Zr₂CrN₃ [P6̄m2], under 4 GPa pressure by DFT-LDA → density of states within about 0.2 eV of the Fermi energy 0.467 states/eV per atom
NbCo₂Ni [P4/mmm] by DFT (r2SCAN) → density of states within about 0.2 eV of the Fermi energy 0.325 states/eV per atom, average band velocity magnitude at E_F 3.623 10⁵ m/s, spin polarization near E_F -78.63 %, maximum local spin moment 0.650 μ_B
Sr₅V₅Si₆ [Cm] by DFT (r2SCAN) (remark: doubtful: it includes the strain energy of another functional's geometry) → ΔE_f -0.10 eV per atom
Pt₃PdGe₂Si₂ [Pm] by PET-OMat-S (machine-learned potential) → lowest q = 0 optical phonon frequency ν_opt (minus sign if imaginary) 35.13 cm⁻¹
CuCd₂GaS₄ [I4̄2m], -2.4% biaxial strain parallel to (100) by hybrid DFT (HSE06) → calculated bandgap 1.82 eV
Co [Fm-3m] by SevenNet-0 (machine-learned potential) → isotropic shear modulus μ (Hill approximation) 56.41 GPa, VRH Young's modulus 146.7 GPa, single-crystal elastic constant C11 168.6 GPa, single-crystal elastic constant C12 99.54 GPa, single-crystal elastic constant C44 78.39 GPa, Voigt-Reuss-Hill Poisson ratio ν_VRH 0.300 [experiment: Young's modulus = 199.7 GPa (β (fcc), 298 K), C11 = 225 GPa (298 K), C12 = 160 GPa (298 K), C44 = 92 GPa (298 K), Poisson's ratio = 0.337 (β (fcc), 298 K); Co (P63/mmc): shear modulus = 79 GPa]
Pd₂Na [P6₃/mmc], +1.2% biaxial strain parallel to (0001) by DFT (PBE) → average volume per atom 18.6 Å3/atom
CsMnZrF₇ [Cmcm] by PBE+U → ΔE_f -3.62 eV per atom